First-principles data

| compound | space group | system | theory | remark | atomic volume [A^3/atom] | measured |
|---|---|---|---|---|---|---|
| OsV10 | C2/m, no. 12 | - | TM | doubtful: the cell isn't fully relaxed | 13.3 | - |
| RhMoTi2 | P4/mmm, no. 123 | P4/mmm order with 33% unlike pairs | MACE-MPA-0 (machine-learned potential) | - | 15.3 | - |
| PbSnTe2 | C2/m | - | PBEsol | - | 32.0 | - |
| Fe4ReV | F-43m, no. 216 | -2% biaxial strain in the (001) plane | LDA | - | 10.8 | - |
| CdLi2Te2 | P2_1/m, no. 11 | - | PBEsol | - | 26.0 | - |
| MoGd2O2 | I4/mmm, no. 139 | - | PBEsol | - | 19.0 | - |
| MgSiSbAs | I2_12_12_1, no. 24 | - | PBEsol | - | 26.4 | - |
| TlCuTe2 | I-42d, no. 122 | - | SevenNet-0 (machine-learned potential) | - | 32.3 | - |
| NbZrLaO6 | P-31c, no. 163 | - | r2SCAN | - | 14.4 | - |
| monoclinic AlNbO4 | C2/m | -0.8% uniaxial strain along [010] | PBEsol | - | 11.7 | - |
| LuLaP2 | R-3m, no. 166 | - | PBEsol | - | 23.4 | - |
| Mn4BC | P4/mbm, no. 127 | - | PET-OMat-S (machine-learned potential) | - | 8.7 | - |
| NiPt2Pd3Fe2 | Amm2, no. 38 | -4.5% uniaxial strain along [010] | PBEsol | - | 13.3 | - |
| Sr2SeI2 | P-3m1 | - | rev-vdW-DF2 | - | 38.5 | - |
| VNa3SSe3 | R3m, no. 160 | - | r2SCAN | - | 42.6 | - |
| Au3PdNi8 | P-6m2, no. 187 | - | optPBE-vdW | - | 13.5 | - |
| SnSc4Se3 | Cmmm, no. 65 | -2.25% biaxial strain in the (010) plane | HSE06 | - | 20.7 | - |
| Hg5ZnSTe5 | P3m1 | - | r2SCAN | - | 32.7 | - |
| CMn2 | C2/m | spins up-down-up-down | r2SCAN | doubtful | 10.7 | - |
| Zn3Ti2Hf | P4/mmm, no. 123 | - | PBEsol | - | 15.7 | - |
| Y2ZnPtO6 | C2/m | - | SevenNet-l3i5+D3(BJ) (machine-learned potential) | - | 12.0 | - |
| AgMg3Ca4Sr4 | P1, no. 1 | - | PET-OMAD-S (machine-learned potential) | - | 37.5 | - |
| ZrNa2SeO6 | R-3, no. 148 | +2% biaxial strain in the (0001) plane | PBEsol | - | 11.4 | - |
| Al3Cu4 | R3, no. 146 | - | r2SCAN | - | 12.8 | - |
| Mg2Cd3SeTe4 | Cm | - | PBEsol | - | 32.3 | - |
| Co3N | P6322 | spins ferromagnetic | PBEsol | - | 9.2 | - |
| MnO | R-3m, no. 166 | -3.6% biaxial strain in the (0001) plane | MACE-MPA-0 (machine-learned potential) | - | 11.1 | unstrained MnO (Fm-3m): volume = 10.96 Å³/atom (diffraction) |
| In2Lu6O | Fm-3m, no. 225 | - | PBEsol | - | 22.4 | - |
| PdNiSi | P4/nmm, no. 129 | - | PBEsol | - | 12.4 | - |
| Ir4FeLa2Ge3 | P-4m2, no. 115 | - | HSE06 | not the ground state | 18.4 | - |
| Ga3Co4Fe | R-3m, no. 166 | -1% biaxial strain in the (0001) plane | MACE-MPA-0 (machine-learned potential) | - | 11.7 | - |
| ReMoPAs3 | Cm | - | PBEsol | - | 15.8 | - |